DFT results

At the GLLB-SC level, Fe2GeS2Se [Pc] shows a conduction-band effective mass of 1.00 m_e.
According to LDA (VWN), cubic K [Im-3m] (remark: doubtful: the k-mesh, or the interpolation on it, may be too coarse) has a N(E) within ~0.2 eV of E<sub>F</sub> of 0.740 states/eV per atom and an average Fermi velocity of 8.288 10⁵ m/s.
At the PBE0 level, tetragonal Ge1 Hf1 O8 Si2 [I-4m2] ((001) in-plane biaxial strain of -2%) shows a calculated band gap of 4.25 eV.
In the lab, Hg1 S1 (P3221) shows a highest zone-centre phonon of 342 cm⁻¹ (Raman and infrared spectroscopy). According to LDA, trigonal Hg1 S1 [P3<sub>2</sub>21] (remark: doubtful: it relaxed to a cell whose proportions differ from the given one's by over 8%; without LO-TO splitting) has a highest-frequency Γ mode without LO–TO splitting of 313 cm⁻¹.
At the MACE-MPA-0 (machine-learned potential) level, orthorhombic In2 N5 Sc2 Y1 [Imm2] ((001) in-plane biaxial strain of -1%) shows a total energy per atom referenced to zero strain of 3.229 meV atom⁻¹ and an average in-plane stress (tensile positive) of -4.097 GPa.
At the PBE level, hexagonal Ge1 Ni2 [P6<sub>3</sub>/mmc] (in the unit cell of Pd<sub>2</sub>Ge) shows a N(E) within ~0.2 eV of E<sub>F</sub> of 0.921 states/eV per atom, a spin polarization near the Fermi level of -3.38 % and a maximum local spin moment of 0.062 Bohr magnetons.
According to PBE, Zr3Si3N8 [R3] (-1.5% biaxial strain in the (0001) plane) has a reciprocal of the direction-averaged inverse hole effective mass of 1.503 m_e.
According to GFN1-xTB (tight binding), orthorhombic C2 Ge2 Pb1 Si3 [Cmm2] (remark: without LO-TO splitting) has a highest-frequency Γ mode without LO–TO splitting of 729 cm⁻¹.
According to SevenNet-l3i5 (machine-learned potential), orthorhombic As1 Mg3 P1 [Pmm2] ((010) in-plane biaxial strain of -1.5%) has a volume of 22.7 Å³/atom.
According to SevenNet-l3i5 (machine-learned potential), ZrSi4C5 [I-4] has a volume of 11.3 Å³/atom.
At the optB88-vdW level, rhombohedral Ag1 Cl1 In1 N1 [R3m] shows a volume of 18.1 Å³/atom.
According to PBE+D3(BJ), ZnGeN2 [P-6m2] has a ΔH<sub>f</sub> of 0.68 eV atom⁻¹.
At the PET-OMAD-S (machine-learned potential) level, rhombohedral Cu3 S1 Se3 Ta1 [R3m] ((11-20) in-plane biaxial strain of +1%) shows a total energy per atom referenced to zero strain of 0.992 meV atom⁻¹ and an average in-plane stress (tensile positive) of 0.724 GPa.
At the LDA level, orthorhombic Fe1 O6 Pb2 Ta1 [Pmna] (remark: not the ground state; doubtful: it includes the strain energy of another functional's geometry) shows a ΔE relative to the C2/m configuration of -31.39 meV atom⁻¹.
At the r2SCAN level, CsCl-type CsAu [Pm-3m] (remark: without LO-TO splitting) shows a highest-frequency Γ mode without LO–TO splitting of 57 cm⁻¹.
According to MS2, Pt2Mo-type VNi2 [Immm] (-0.5% biaxial strain in the (100) plane) has an average Fermi velocity of 3.476 10⁵ m/s.